Calculated properties

In the lab, CaSe (Fm-3m) shows a melting point of 1400 °C. According to r2SCAN meta-GGA, rock-salt CaSe has a temperature of fusion (T_fus) of 2514 K. At the DFT (PBEsol) level, a sheet of Al2BN3 (+1% biaxial strain in its plane) shows a mean nearest-neighbour distance of 1.593 Å, a thickness d from the bottommost to the topmost atom of 0.000 Å, a shortest B nearest-neighbour distance of 1.480 Å and a maximum distance from B to its first-shell neighbors of 1.480 Å. According to DFT (PBE), fcc Ga has an electronic density of states near the Fermi level (within about 0.2 eV) of 0.417 states/eV per atom. At the PET-OMAD-S (machine-learned potential) level, SiC (P63mc) (+1.6% biaxial strain in the (0001) plane) shows a strain energy per atom of 9.134 meV/atom and a half-trace of the in-plane stress tensor (compression negative) of 8.575 GPa. At the DFT (PBE) level, W5Ni4Sb4 (No. 87) shows a largest local magnetic moment (spin contribution) of 0.000 μB. In the lab, SbSI (Pnma) shows a volume of 29.73 Å³/atom (diffraction). At the r²SCAN+D3(BJ) level, paraelectric SbSI shows a cell volume per atom of 30.1 Å³/atom. According to r²SCAN+rVV10, Se (P3121) (-1.5% biaxial strain in the (0001) plane) has a lowest zone-center optical phonon frequency (negative if imaginary) of 113.1 cm^-1. At the DFT (PBEsol) level, Ti8Mo4CN3 (No. 164) (at 4 GPa) shows a cell volume per atom of 12.6 Å³/atom. According to PET-MAD-S 1.6+D3(BJ) (machine-learned potential), In2AlP2As (No. 8) has a bulk elastic modulus of 68 GPa. According to DFT (PBEsol), CeRu2Si2 (No. 139) (-3% uniaxial strain along [100], other dimensions held) has a magnetic moment of 0.00 μB/atom. According to DFT (PBE), TiPtNi2Si4 (No. 6) (+1.6% biaxial strain in the (001) plane) has a maximum distance from Ni to its first-shell neighbors of 2.707 Å and a relative change in the (001) interplanar spacing of -1.792 %. According to GFN1-xTB (tight binding), ordered W0.25Mo0.75S2 (No. 187) (remark: doubtful: it relaxed to a cell whose proportions differ from the given one's by over 8%; without LO-TO splitting) has a highest Γ-point phonon frequency of 443 cm^-1. At the rev-vdW-DF2 level, Mo3VS2Te6 (No. 25) (-3% biaxial strain in the (010) plane) (remark: doubtful) shows an electronic density of states near the Fermi level (within about 0.4 eV) of 0.334 states/eV per atom and a strain energy per atom of 20.59 meV/atom. According to DFT (PBE), skutterudite BaFe4Sb12 has an electronic density of states near the Fermi level (within about 0.4 eV) of 0.526 states/eV per atom, a degree of spin polarisation around E_F of -55.00 % and a largest local magnetic moment (spin contribution) of 0.490 μB. In experiments on LaPd2Si2 (I4/mmm), a = 4.284, c = 9.862 Å (ThCr2Si2-type tetragonal, powder X-ray diffraction). According to DFT (PBE), LaPd2Si2 (No. 139) has a theoretical density of 7.332 g/cm³, a mean nearest-neighbour distance of 2.622 Å, a lattice constant a of 4.304 Å, a c of 9.973 Å and an average nearest-neighbor distance at the 16-coordinate La site of 3.284 Å. According to optB88-vdW, ZnSn3O4 (No. 99) (at 1.5 GPa) has a cell volume per atom of 17.8 Å³/atom. At the PET-OMat-S (machine-learned potential) level, PbSi2Ge3 (No. 156) shows a ΔH_f of 0.19 eV per atom. At the r2SCAN meta-GGA level, γ-TiH (P42/mmc) (+2.4% biaxial strain in the (001) plane, other dimensions held) shows a lowest zone-center optical phonon frequency (negative if imaginary) of 197.1 cm^-1. According to DFT (PBEsol), SnSi4C5 (P3m1) has a static k value of 11.2. In experiments on BN (F-43m) at ambient pressure, the volume is 5.91 Å³/atom (diffraction). At the GFN1-xTB (tight binding) level, BN (No. 42) (at 1 GPa) shows a cell volume per atom of 8.7 Å³/atom. According to PET-OMAD-S (machine-learned potential), ordered Mg0.5Cd0.25Zn0.25S (No. 6) (+0.75% biaxial strain in the (010) plane) has a strain energy per atom of 0.825 meV/atom and a half-trace of the in-plane stress tensor (compression negative) of 0.762 GPa. At the DFT (PBEsol) level, LiMg6MnO8 (No. 123) (-1% biaxial strain in the (100) plane) shows a theoretical band gap of 0.00 eV. At the DFT (PBEsol) level, K3BrI2 (No. 123) shows an elastic stiffness coefficient c13 of 4.70 GPa, an elastic stiffness coefficient c33 of 37.58 GPa and an elastic stiffness coefficient c44 of 3.07 GPa. At the GFN1-xTB (tight binding) level, ZrMoS4 (P-6m2) (remark: doubtful: it relaxed to a cell whose proportions differ from the given one's by over 8%) shows a bulk elastic modulus of 53 GPa. At the AM05 level, CuCo3 (No. 166) (remark: doubtful: it includes the strain energy of another functional's geometry) shows a ΔH_f of 0.09 eV per atom. At the r²SCAN+D3(BJ) level, ordered SnS1.75Se0.25 (No. 156) (+4.5% uniaxial strain along [0001], other dimensions held) shows a CBM effective mass of 0.40 m₀. According to r2SCAN meta-GGA, TaNiAl2 (No. 225) has an electronic density of states near the Fermi level (within about 0.2 eV) of 0.746 states/eV per atom and a mean Fermi speed of 3.319 10⁵ m/s. At the PET-OMAD-S (machine-learned potential) level, Ti6InPb (No. 187) shows a ΔH_f of -0.15 eV per atom. According to DFT-LDA, InB3N2As2 (R3m) (at 4 GPa) has a cell volume per atom of 11.7 Å³/atom. According to GLLB-SC, SiC3 (No. 44) (+2% uniaxial strain along [100]) has a hole effective mass m_h* harmonically averaged over directions of 0.594 m₀. According to rev-vdW-DF2, ordered Ba0.5Sr0.5HfO3 (No. 123) has a theoretical E_g (direct) of 4.053 eV. According to r2SCAN meta-GGA, HfVNb2N4 (P2/m) has a cell volume per atom of 10.6 Å³/atom.